DFT results

Q: What does PET-OMAD-S (machine-learned potential) give for a (010)-oriented surface of Sc3Zn4Al2 [C2/m] (film thickness 6.5 Å)?
A: The surface formation energy is 1.51 J/m².

Q: What does DFT-PBEsol give for Si_Al in A15 Mo3Al [Pm-3n] (substituted fraction x = 1/8)?
A: The N(E) within ~0.4 eV of E_F is 0.451 states/eV per atom.

Q: What does PBEsol+D3(BJ)+SOC give for a (100)-oriented surface of NaBaAgSnSe4 [I-4] (film thickness 14.8 Å)?
A: The electron affinity (EA) is 4.20 eV.

Q: What does SevenNet-l3i5 (machine-learned potential) give for the (010) surface of Ga3AlAs2Sb2 [Cm] (10.5 Å film)?
A: The surface formation energy is 0.46 J/m².

Task: estimate the DFT-PBEsol result for a (110)-oriented surface of MnCu2Ga [Fm-3m] (film thickness 6.2 Å).
Answer: work function Φ 4.66 eV

Q: What does DFT-PBEsol give for a (11-20)-oriented surface of Be6NiZn [R-3m] (film thickness 5.5 Å)?
A: The work function Φ is 5.05 eV.

Q: What does DFT-PBEsol give for Mn2Ru2Rh2SiGe [P-4m2]?
A: The crystal density is 9.906 g/cm³, the ⟨d_NN⟩ is 2.552 Å, the Ge–neighbour distance averaged over the 8 closest atoms is 2.582 Å and the Si–neighbour distance averaged over the 8 closest atoms is 2.544 Å.

Task: estimate the DFT-r2SCAN result for Ga_Ge in Mg4Ir2GeSi [P-6m2] (substituted fraction x = 1/4).
Answer: substitutional energy 0.13 eV

Q: What does HISS give for the (100) surface of Sr2Sc2Bi2S [I4/mmm] (7.3 Å film)?
A: The work function Φ is 3.02 eV.

Task: estimate the OFR2 result for Ni3InSnS2 [R-3m].
Answer: N(E) within ~0.4 eV of E_F 0.473 states/eV per atom

Q: What does r2SCAN+rVV10 give for K2B4BiPO12 [P-1] (remark: doubtful: it includes the strain energy of another functional's geometry)?
A: The enthalpy of mixing ΔH_mix from the R-3 end members KB2BiO6 and KB2PO6 is 23.87 meV/atom.

Task: estimate the DFT-PBEsol result for the (100) surface of SrCaTe4 [P4/nbm] (13.7 Å film).
Answer: E_vac − E_VBM 4.59 eV

Task: estimate the DFT-r2SCAN result for a (10-10)-oriented surface of AgCuNiSn [R-3m] (film thickness 5.0 Å).
Answer: work function Φ 4.42 eV

Task: estimate the DFT (LDA) result for neutral H_i in Ag8P [I4/mmm] (Ag-rich case, periodic cell with 27 atoms) (remark: doubtful: it includes the strain energy of another functional's geometry).
Answer: defect formation energy 0.15 eV

Task: estimate the PBEsol+D3(BJ) result for Pb_Bi (site 2 of 3) in AgBi3O4Br2 [Amm2] (substituted fraction x = 1/9).
Answer: calculated E_LUMO − E_HOMO 0.357 eV

Q: What does BEEF-vdW give for the (100) surface of Pd2Te2SeS [P21] (18.3 Å film) (remark: doubtful: it includes the strain energy of another functional's geometry)?
A: The surface formation energy is 0.28 J/m².

Task: estimate the SCAN+rVV10 result for WRu3Si2 [P4/mmm].
Answer: N(E) within ~0.4 eV of E_F 0.382 states/eV per atom

Q: What does DFT (LDA) give for Zr substituting for Hf in Hf2Mn3Ga [R-3m] (1 in 8)?
A: The N(E) within ~0.4 eV of E_F is 1.192 states/eV per atom.

Task: estimate the DFT-PBEsol result for Cu_Sn in rutile SnO2 [P4_2/mnm] (substituted fraction x = 1/8) (remark: doubtful: the moment doesn't fit the electron count, so bands are partly filled on this k-mesh).
Answer: calculated largest E_g near the Fermi energy 0.660 eV and calculated E_LUMO − E_HOMO 0.000 eV
Experiment gives undoped SnO2 (rutile, P42/mnm) a band gap of 3.8 eV (powder, UV-vis-NIR diffuse reflectance).

Q: What does DFT-PBEsol give for Mn3Si4 [I4/mmm]?
A: The bulk modulus B is 228 GPa.

Q: What does DFT-PBEsol give for a (001)-oriented surface of Nb2CoSi2 [C2/m] (film thickness 15.9 Å)?
A: The work function Φ is 3.97 eV.

Task: estimate the DFT (LDA) result for Ti_Hf (10-fold site) in Hf3Te2 [I4/mmm] (with 6.67% titanium).
Answer: N(E) within ~0.4 eV of E_F 0.664 states/eV per atom

Task: estimate the DFT-HSE06 result for a (001)-oriented surface of Ba4In2O [I4_1/amd] (film thickness 22.8 Å) (remark: doubtful: it includes the strain energy of another functional's geometry).
Answer: surface formation energy 0.55 J/m²

Task: estimate the optB88-vdW result for a (11-20)-oriented surface of Mg4PtSi2 [R-3m] (film thickness 8.8 Å).
Answer: N(E) within ~0.2 eV of E_F 0.432 states/eV per atom

Q: What does HSEsol give for a (100)-oriented surface of MgIr8 [I4/mmm] (film thickness 8.2 Å)?
A: The work function Φ is 4.73 eV.

Q: What does MACE-MPA-0 (machine-learned potential) give for ordered Sr0.25Ca0.75Pd [P4/mmm]?
A: The heat of formation is -0.64 eV per atom.

Q: What does PET-OMat-S (machine-learned potential) give for Pt5NiGeSi2 [I-4m2]?
A: The volume per atom is 15.7 Å³ per atom.

Q: What does LAK give for Pd_B in zinc-blende BN (substituted fraction x = 1/27)?
A: The calculated largest E_g near the Fermi energy is 2.329 eV and the calculated E_LUMO − E_HOMO is 0.416 eV.
As measured, undoped BN (zincblende, F-43m) has a band gap of 6.4 eV (300 K, indirect).

Task: estimate the r2SCAN+D3(BJ) result for neutral V_Al (next to 6 Al and 6 Cu) in Ag2Cu3Al2 [R3m] (28 atoms per supercell).
Answer: N(E) within ~0.4 eV of E_F 0.291 states/eV per atom

Q: What does DFT-PBEsol give for neutral O_i in Mn3TeO8 [P2] (24 atoms per supercell)?
A: The N(E) within ~0.4 eV of E_F is 0.310 states/eV per atom, the spin polarization ratio near the Fermi energy is -5.87 %, the net magnetic moment of the simulation cell (spin only) is 18 Bohr magnetons and the largest single-site spin moment (m_max) is 2.719 Bohr magnetons.

Q: What does vdW-DF-cx give for Sn3Ge6Si14P [P1] (distant pair) (remark: doubtful: it includes the strain energy of another functional's geometry)?
A: The defect pairing energy (negative when pairing is favourable) is 0.592 eV.

Q: What does DFT-r2SCAN give for Hf4NiAl [P4/mcc]?
A: The N(E) within ~0.4 eV of E_F is 1.115 states/eV per atom.